DFT results

With hybrid DFT (HSE06), we obtain for MgMnTe₂ (space group P-4m2, #115) (remark: not the ground state) a calculated E_gap of 2.21 eV.

With hybrid DFT (HSE06), we obtain for the (11-20) face of Pd₂AgCuIn (space group R3m, #160) (d_slab = 4.3 Å) a calculated E_gap of 0.00 eV.

With hybrid DFT (HSE06), we obtain for Mg2C (space group Fm-3m) a calculated E_gap of 1.40 eV.

Calculations on the (11-20) face of Nb₄GeC₂Sb (space group P-6m2, #187) (d_slab = 4.9 Å) with hybrid DFT (HSE06) yield a calculated E_gap of 0.00 eV.

Calculations on the (10-10) face of TiPdSi (space group P-62m, #189) (d_slab = 3.7 Å) with DFT (r2SCAN) yield a calculated E_gap of 0.00 eV.

Calculations on the (110) surface of MgSnN2 (space group I-42d) (8.5 Å film) with hybrid DFT (HSE06) yield a calculated E_gap of 1.83 eV. Experimentally, bulk MgSnN2 (alloy, Fm-3m) has a band gap of 2.3 eV.

With HSEsol, we obtain for Ba₄AuAg₂ (space group C2/m, #12) a calculated E_gap of 0.00 eV.

Calculations on the (110) surface of Pd4Au5 (space group I4/mmm) (12.0 Å film) with DFT (PBEsol) yield a calculated E_gap of 0.00 eV.

Calculations on BiGaO₃ (space group Cm, #8) with HLE17 yield a calculated E_gap of 3.28 eV.

Calculations on Be3HgS4 (space group P-43m) with DFT (PBEsol) yield a calculated E_gap of 2.37 eV.

With hybrid DFT (HSE06), we obtain for the (11-20) face of Ti₄AuZnC₂ (space group P-6m2, #187) (d_slab = 6.1 Å) a calculated E_gap of 0.00 eV.

Calculations on a (100) film of CsHSe (around 10 Å in thickness, indices relative to the ordered structure's axes, outermost Cs exchanged for Na) with DFT (PBEsol) yield a calculated E_gap of 2.46 eV.

Calculations on the (100) surface of Cd4SnSe5 (space group I4/mmm) (4.0 Å film) with DFT (PBEsol) yield a calculated E_gap of 1.21 eV.

With hybrid DFT (HSE06), we obtain for the (100) surface of In2GaAs3 (space group Cmc21) (4.1 Å film) a calculated E_gap of 2.54 eV.

With HSE12, we obtain for the (010) face of ordered Ge₀.₇₅Si₀.₂₅ (space group Pmc2₁, #26) (slab thickness 20.6 Å, H-passivated) a calculated E_gap of 1.31 eV.

With hybrid DFT (HSE06), we obtain for PtZn₈ (space group I4/mmm, #139) a calculated E_gap of 0.00 eV.

Calculations on the (100) face of ordered Mg₀.₅Zn₀.₅Te (space group Pna2₁, #33) (d_slab = 11.4 Å) with hybrid DFT (HSE06) yield a calculated E_gap of 2.95 eV.

With hybrid DFT (HSE06), we obtain for the (100) face of Fe₈Si (space group I4/mmm, #139) (d_slab = 10.9 Å) a calculated E_gap of 0.00 eV.

Calculations on the (110) surface of Fe2AlSi (space group P4/mmm) (11.8 Å film) with MGGAC yield a calculated E_gap of 0.00 eV.

With HISS, we obtain for SrAu3 (space group R-3m) a calculated E_gap of 0.00 eV.

Calculations on the (11-20) face of ordered Cs₁.₅Rb₀.₅KSb (space group P3m1, #156) (d_slab = 9.2 Å) with hybrid DFT (HSE06) yield a calculated E_gap of 0.36 eV.

Calculations on the (100) surface of Ca6AuZn5 (space group Cmmm) (7.7 Å film) with hybrid DFT (HSE06) yield a calculated E_gap of 0.00 eV.

With hybrid DFT (HSE06), we obtain for the (001) face of Ca₃Ga₄Si₂ (space group C2/m, #12) (d_slab = 16.5 Å) a calculated E_gap of 0.00 eV.

With HLE17, we obtain for PtN₂ (space group Pa-3, #205) a calculated E_gap of 0.97 eV.

Calculations on the (100) face of UOS (space group P4/nmm, #129) (d_slab = 7.5 Å) with DFT (r2SCAN) (remark: doubtful) yield a calculated E_gap of 0.00 eV.

With DFT (r2SCAN), we obtain for MnNiF₆ (space group R-3, #148) a calculated E_gap of 1.89 eV.

Calculations on the (010) face of Sn₃Ge₂Si (space group Cm, #8) (slab thickness 4.3 Å, H-passivated) with hybrid DFT (HSE06) yield a calculated E_gap of 2.44 eV.

With r²SCAN+SOC, we obtain for Pb₂HgS₂I₂ (space group C2/m, #12) a calculated E_gap of 2.12 eV.

With hybrid DFT (HSE06), we obtain for CaSc2O4 (space group Cmcm) a calculated E_gap of 4.52 eV.

Calculations on the (010) face of In₂AlSb₃ (space group Cmc2₁, #36) (d_slab = 9.1 Å) with DFT (PBEsol) yield a calculated E_gap of 0.00 eV.

With HSE06+D3, we obtain for InGaS2Se (space group Cmc21) a calculated E_gap of 2.50 eV.

With hybrid DFT (HSE06), we obtain for the (100) face of Na₂ZnPH (space group P2₁/m, #11) (d_slab = 6.0 Å) a calculated E_gap of 1.44 eV.